DFT results

Calculations on orthorhombic Be4CdS2Se3 in Imm2 (ε_[010] = -3%, uniaxial) with r2SCAN yield a static dielectric constant κ of 9.
With PBEsol, we obtain for orthorhombic magnesium silicon nitride in Pna21 (under biaxial strain of +2.25% in the (100) plane, other dimensions fixed) a static dielectric constant κ of 10. Experimentally, unstrained MgSiN2 (Pna21) has a static permittivity of 9.5 (powder).
With PBEsol, we obtain for orthorhombic Mg3Cs2SiAs4 in C222 (remark: doubtful) a static dielectric constant κ of 13.
With PBEsol, we obtain for tetragonal TiCdLiNaO4 in I-4 (biaxially strained by -1.5% in the (001) plane) a static dielectric constant κ of 8.
Calculations on spinel cadmium aluminum oxide (shear strain of +1.5% between the [110] and [001] directions) with r2SCAN yield a static dielectric constant κ of 9.
With PBEsol, we obtain for rhombohedral NaGeCl3 in R3c (under biaxial strain of +2.25% in the (0001) plane, other dimensions fixed) a static dielectric constant κ of 6.
Calculations on cubic strontium hexafluorogermanate (SrGeF6) in Fm-3m (biaxially strained by -1.2% in the (111) plane) with r2SCAN yield a static dielectric constant κ of 4.
With PBEsol, we obtain for cubic KRbBr2 in Fm-3m a static dielectric constant κ of 9.
With PBEsol, we obtain for tetragonal InCuSiS4 in I-4 (biaxially strained by -1% in the (001) plane) a static dielectric constant κ of 10.
Calculations on SrNiSeO6 in P312 (at 4 GPa) with SG4 (remark: doubtful) yield a static dielectric constant κ of 11.
Calculations on rhombohedral YNaK2I6 in R3 with PBEsol yield a static dielectric constant κ of 7.
Calculations on monoclinic Sc3K3Se2STe3 in Cm (ε_[100] = -0.8%, uniaxial) with r2SCAN yield a static dielectric constant κ of 14.